{"formula": "TaRuPd4 intermetallic", "sg": "F-43m", "xc": "LAK", "remark": "doubtful: it includes the strain energy of another functional's geometry", "ΔHf [eV/atom]": 0.21}
{"formula": "C32H22CuN8O4S4", "sg": "P1", "xc": "r2SCAN+D3(BJ)", "maximum local spin moment [Bohr magnetons]": 0.375}
{"formula": "manganese gold antimonide MnAu5Sb", "sg": "P4/mmm", "xc": "PBEsol+DMFT", "long-time d-shell moment in the paramagnet (maximum over sites) [Bohr magnetons]": 3.980, "max. instantaneous d moment [Bohr magnetons]": 4.056}
{"formula": "Ba3ZnSe4", "sg": "R-3c", "case": "-0.8% uniaxial strain along [0001]", "xc": "PBEsol", "median optical transition energy [eV]": 5.211, "energy relative to the unstrained structure [meV atom⁻¹]": 0.465, "axial stress under uniaxial loading (tensile positive) [GPa]": -0.506}
{"formula": "ruthenium oxide RuO4", "sg": "C2/c", "case": "+1.5% [100] uniaxial strain", "xc": "r2SCAN+D3(BJ)", "lattice parameter along the a axis [Å]": 9.281, "b [Å]": 4.295, "lattice parameter c [Å]": 8.264, "density ρ [g/cm3]": 3.736, "mean NN distance [Å]": 1.688, "smallest first-neighbour distance of ruthenium [Å]": 1.688, "experiment": "unstrained RuO4 (monoclinic, C2/c): density 3.29 g/cm³ (298 K)"}
{"formula": "ScBN2", "sg": "C2/m", "case": "+1% uniaxial strain along [100]", "xc": "r2SCAN", "lattice parameter along the a axis [Å]": 11.26, "b [Å]": 2.698, "lattice parameter c [Å]": 5.453, "density ρ [g/cm3]": 3.735, "mean NN distance [Å]": 1.652, "smallest first-neighbour distance of nitrogen [Å]": 1.416}
{"formula": "ScTeCl", "case": "two-dimensional crystal", "xc": "LDA", "remark": "doubtful", "EA [eV]": 4.84}
{"formula": "Zr3Ru2Pt intermetallic", "sg": "P4/mmm", "case": "(001) in-plane biaxial strain of +2%", "xc": "PBEsol", "density of states within about 0.2 eV of the Fermi energy [states/eV per atom]": 0.800, "energy relative to the unstrained structure [meV atom⁻¹]": 8.291, "average of the two in-plane principal stresses (tension taken as positive) [GPa]": 3.386}
{"formula": "C4H10Se", "sg": "P2_1", "case": "under 4 GPa pressure", "xc": "rVV10", "average electron effective mass [m_0]": 0.98}
{"formula": "SnPb5SeTe5", "sg": "Cm", "xc": "r2SCAN", "ΔHf [eV/atom]": -0.49}
{"formula": "ZrFePd2 intermetallic", "sg": "I4/mmm", "xc": "r2SCAN", "bulk modulus [GPa]": 161}
{"formula": "HfIr2Cu intermetallic", "sg": "P4/mmm", "xc": "r2SCAN", "bulk modulus [GPa]": 248}
{"formula": "LaCoIr", "sg": "Imma", "case": "at 10 GPa", "xc": "r2SCAN", "computed band gap [eV]": 0.00}
{"formula": "TaTiCo3Cu", "sg": "R3m", "case": "+2.4% uniaxial strain along [0001]", "xc": "HSE06", "density of states within about 0.2 eV of the Fermi energy [states/eV per atom]": 0.611, "energy relative to the unstrained structure [meV atom⁻¹]": 6.785, "axial stress under uniaxial loading (tensile positive) [GPa]": 6.748}
{"formula": "SnGePb6", "sg": "Pmm2", "case": "under 1.5 GPa pressure", "xc": "r2SCAN", "V/N [A^3/atom]": 37.0}
{"formula": "Ga5AlP2As4", "sg": "Pmm2", "case": "shear strain of +3.6% between the [010] and [001] directions", "xc": "r2SCAN", "directionally averaged hole effective mass (harmonic mean) [m_0]": 0.195, "energy relative to the unstrained structure [meV atom⁻¹]": 5.627, "shear stress [GPa]": 2.278}
{"formula": "TaNbCo5Ni", "sg": "P4/mmm", "xc": "LDA", "V/N [A^3/atom]": 11.3}
{"formula": "C4F12O5Sb2", "sg": "C2/c", "case": "under 1 GPa pressure", "xc": "HSE06+D3(BJ)", "computed minimum vertical band gap [eV]": 6.304}
{"formula": "Ba5SrTi4O14", "sg": "Amm2", "case": "at 3 GPa", "xc": "r2SCAN", "average electron effective mass [m_0]": 0.67}
{"formula": "gadolinium chromium carbide GdCr4C4", "sg": "I4/m", "xc": "PBEsol", "remark": "doubtful", "net magnetization [Bohr magnetons per atom]": 0.72}
{"formula": "monoclinic As2Te3", "xc": "rev-vdW-DF2", "V/N [A^3/atom]": 28.7, "experiment": "volume 28.47 Å³/atom (diffraction)"}
{"formula": "C10H8BF2N2", "sg": "P-1", "xc": "rVV10", "bulk modulus [GPa]": 15}
{"formula": "ZrTa3Ga2 intermetallic", "sg": "Fmm2", "xc": "r2SCAN", "ΔHf [eV/atom]": -0.35}
{"formula": "calcium iridium indium oxide Ca2IrInO6", "sg": "C2/m", "xc": "MACE-MPA-0 (machine-learned potential)", "modulus of rigidity (Hill average) [GPa]": 44.90, "Hill-averaged Young's modulus [GPa]": 121.3, "Hill-averaged Poisson ratio": 0.350, "vL (polycrystal) [km s⁻¹]": 5.582, "polycrystalline transverse sound velocity [km s⁻¹]": 2.679, "ΘD (elastic) [K]": 383.1}
{"formula": "ZnCu7 intermetallic", "sg": "Fm-3m", "xc": "PBEsol", "density ρ [g/cm3]": 9.143, "mean NN distance [Å]": 2.540, "lattice parameter along the a axis [Å]": 7.183, "mean distance d_avg of the 12 nearest atoms from the Zn site [Å]": 2.540}
{"formula": "magnesium nickel gallium oxide Mg2NiGaO6", "sg": "R3", "xc": "SevenNet-l3i5 (machine-learned potential)", "modulus of rigidity (Hill average) [GPa]": 45.43, "Hill-averaged Young's modulus [GPa]": 124.3, "elastic modulus C11 [GPa]": 241.9, "elastic modulus C12 [GPa]": 141.5, "elastic modulus C13 [GPa]": 117.8, "elastic modulus C33 [GPa]": 194.2}
{"formula": "In2AlSb3", "sg": "I4/mmm", "xc": "OFR2", "density of states within about 0.2 eV of the Fermi energy [states/eV per atom]": 0.600}
{"formula": "VNi7 intermetallic", "sg": "I4/mmm", "xc": "SevenNet-l3i5 (machine-learned potential)", "elastic modulus C44 [GPa]": 106.0, "Hill-averaged Poisson ratio": 0.345, "vL (polycrystal) [km s⁻¹]": 5.875, "polycrystalline transverse sound velocity [km s⁻¹]": 2.859, "ΘD (elastic) [K]": 430.5}
{"formula": "HgMg4S5", "sg": "I-4", "case": "+1.5% uniaxial strain along [110]", "xc": "PBEsol", "V/N [A^3/atom]": 23.1}
{"formula": "Cs2CrClBr5", "sg": "I4mm", "case": "-1.2% biaxial strain in the (001) plane", "xc": "AM05", "net magnetization [Bohr magnetons per atom]": 0.25}
{"formula": "Pb2HfTiO6", "sg": "P4/mmm", "case": "P4/mmm order with 67% unlike pairs", "xc": "PBEsol", "energy per atom referenced to the Fm-3m atomic arrangement [meV atom⁻¹]": 11.52}
{"formula": "yttrium indium carbide YIn3C3", "sg": "P6_3/mmc", "xc": "HISS", "computed band gap [eV]": 1.60}